Simulation summary

According to hybrid DFT (HSE06), Li3SeF (space group Pm-3m) has a theoretical band gap of 5.1 eV.
According to hybrid DFT (HSE06), Hg2WO4 (space group I222) has a theoretical band gap of 2.9 eV.
According to DFT (r2SCAN), SrMg4Ge (space group Cmcm) has a theoretical band gap of 0.0 eV.
According to DFT (r2SCAN), YTcSi (space group P4/nmm) has a theoretical band gap of 0.0 eV.
At the HSE06+D3 level, HgI (dimercury diiodide) (space group R-3m) shows a theoretical band gap of 2.4 eV. As measured, HgI (I4/mmm) has a band gap of 2.37 eV (at 300 K, by optical absorption, on a single crystal).
At the r²SCAN+rVV10 level, ZnAl3ZrN5 (space group R3m) shows a theoretical band gap of 1.8 eV.
According to hybrid DFT (HSE06), Mn2SeS (space group P-6m2) has a theoretical band gap of 2.1 eV.
According to hybrid DFT (HSE06), NaAg2BiF6 (space group Fm-3m) has a theoretical band gap of 2.8 eV.
According to DFT (r2SCAN), Ba2Pd4Sb2Te (space group P-3m1) has a theoretical band gap of 0.0 eV.
At the DFT (r2SCAN) level, Pb3MgTa2O9 (space group P3m1) shows a theoretical band gap of 3.5 eV.
At the hybrid DFT (HSE06) level, NaCl-type copper monoiodide shows a theoretical band gap of 0.9 eV. Measurements on CuI (F-43m) find a band gap of 2.95 eV (298 K).
At the DFT (r2SCAN) level, LiTl2 (space group I4/mmm) shows a theoretical band gap of 0.0 eV.
At the hybrid DFT (HSE06) level, α-PbBiVO5 shows a theoretical band gap of 4.0 eV.
According to DFT (PBEsol), Ca2PdSiC6 (space group P-6m2) has a theoretical band gap of 0.0 eV.
According to hybrid DFT (HSE06), Li3AuTe2 (space group R-3c) has a theoretical band gap of 2.6 eV.
At the DD-r²SCANH with spin-orbit coupling level, Li4Bi2O5 (space group Cmcm) shows a theoretical band gap of 3.5 eV.